Relaxed structures from a DFT study of Pt on Al's site in AlN (P63mc)

They can include metastable forms and reference structures, such as a clean host or a free molecule. Learned potentials proposed many of the starting structures, and made any amorphous part.

A periodic cell (Al31N32Pt, charge -2, atomic moments summing to 0.8 μB), relaxed in r2SCAN with forces of up to 0.16 eV/Å left:
64
Lattice="7.7677 2.6908 -4.9791 -1.5535 8.0724 -4.9791 7.7677 2.6908 4.9791" pbc="T T T"
N 7.779 9.837 -8.021
N 4.65 9.87 -8.044
Al 6.203 8.973 -7.453
Al 3.097 8.982 -7.444
N 0.397 8.741 -5.789
N 4.631 6.295 -5.556
N 7.72 6.498 -5.622
N 6.19 9.006 -5.569
N 9.351 8.968 -5.558
N 10.891 11.635 -5.558
N 3.145 8.988 -5.547
Al 9.29 7.142 -4.971
Al -0.022 7.174 -4.956
Al 3.076 7.192 -4.977
Al 6.189 7.199 -4.975
Al 7.776 9.846 -5.011
Al 4.661 9.886 -4.961
Al 10.871 9.868 -4.961
Al 12.442 12.6 -4.97
Pt 8.127 4.267 -4.861
N 1.549 4.476 -3.076
N 4.631 4.497 -3.071
N 3.099 7.179 -3.074
N 6.188 7.194 -3.071
N 9.311 7.181 -3.065
N 12.403 7.2 -3.085
N 7.76 9.833 -3.128
N 4.665 9.873 -3.075
N 10.856 9.877 -3.057
N 13.947 9.875 -3.085
N 10.904 4.488 -3.043
N 7.702 4.521 -2.773
Al -0.02 3.594 -2.464
Al 3.092 3.584 -2.489
Al 6.17 3.586 -2.464
Al 9.297 3.6 -2.524
Al 1.56 6.261 -2.467
Al 4.652 6.283 -2.485
Al 7.746 6.315 -2.465
Al 10.865 6.285 -2.475
Al 3.125 8.971 -2.467
Al 6.21 8.983 -2.489
Al 9.304 8.971 -2.466
Al 12.411 8.978 -2.47
N 3.111 3.6 -0.595
N 6.177 3.593 -0.556
N 9.34 3.576 -0.58
N 13.767 6.211 -0.641
N 4.653 6.283 -0.586
N 7.744 6.306 -0.557
N 10.83 6.28 -0.591
N 9.322 8.927 -0.569
N 6.204 8.958 -0.596
Al 3.1 1.813 0.023
Al 4.641 4.496 0.009
Al 7.761 4.487 -0.042
Al 10.896 4.487 -0.032
Al 6.195 7.185 0.009
Al 9.303 7.165 0.017
Al 12.393 7.185 0.004
N 7.762 4.488 1.881
N 10.9 4.507 1.851
Al 9.348 3.572 2.394
Al 6.199 3.601 2.516
